Simulation summary

With r²SCAN, we obtain for Ga5AlN5As in P3m1 a formation energy per atom of -0.48 eV/atom.
With r2SCAN+D3(BJ), we obtain for monoclinic N2SeS2O2 in C2/c, No. 15 (pressure: 1.5 GPa) a lowest zone-center optical phonon frequency (negative if imaginary) of 30.96 cm⁻¹.
Calculations on tetragonal W2TaZrGe2 in P4mm, No. 99 with r²SCAN yield a formation energy per atom of -0.24 eV/atom.
Calculations on monoclinic CdAg2SiSeTe3 in Cm, No. 8 (ε_biax = -3.6% in the (100) plane) with PET-OMat-S (machine-learned potential) yield a lowest zone-center optical phonon frequency (negative if imaginary) of 18.29 cm⁻¹.
Calculations on KBiS2 in P-3m1 with r²SCAN yield a lowest zone-center optical phonon frequency (negative if imaginary) of 53.68 cm⁻¹, a direction-averaged optical dielectric constant of 6.915, a static refractive index n(0) averaged over directions of 2.630 and a n_e − n_o of -0.764.
Calculations on orthorhombic B2NP in Pmn2_1, No. 31 with PBEsol on HSE06 bands + spin-orbit coupling yield an isotropic average of the electron mobility at T = 300 K of 238.6 cm2/V·s and an isotropically averaged hole mobility (T = 300 K) of 716.4 cm2/V·s.
Calculations on Ag2CuPS4 in I-4 with r²SCAN yield a lowest zone-center optical phonon frequency (negative if imaginary) of 17.13 cm⁻¹, a direction-averaged optical dielectric constant of 7.351 and a static refractive index n(0) averaged over directions of 2.711.
Calculations on cubic ReBa2AgO6 in Fm-3m, No. 225 with MACE-MPA-0+D3(BJ) (machine-learned potential) yield a V/N of 15.3 Å³/atom.
Calculations on ScInN in R-3m with SevenNet-0 (machine-learned potential) yield a V/N of 20.4 Å³/atom.
Calculations on tetragonal In6TiHfSc4 in I4/mmm, No. 139 (ε_biax = +0.75% in the (001) plane) with r²SCAN yield a calculated VBM–CBM gap of 0.00 eV.
With GGA-PBEsol, we obtain for NbNi2In in P4/mmm an average DOS within approximately ±0.2 eV of the Fermi level of 0.779 states/eV per atom, an average band velocity magnitude at E_F of 2.949 10⁵ m/s, a modulus of rigidity (Hill average) of 41.12 GPa, an isotropic Young's modulus in the Voigt–Reuss–Hill (VRH) scheme of 113.1 GPa, an elastic stiffness constant C11 of 181.3 GPa and an elastic stiffness constant C12 of 156.3 GPa.
Calculations on orthorhombic TiMgO3 in Cmcm, No. 63 with LDA yield a V/N of 9.3 Å³/atom. When TiMgO3 (R-3) is measured, the volume is 10.25 Å³/atom (diffraction).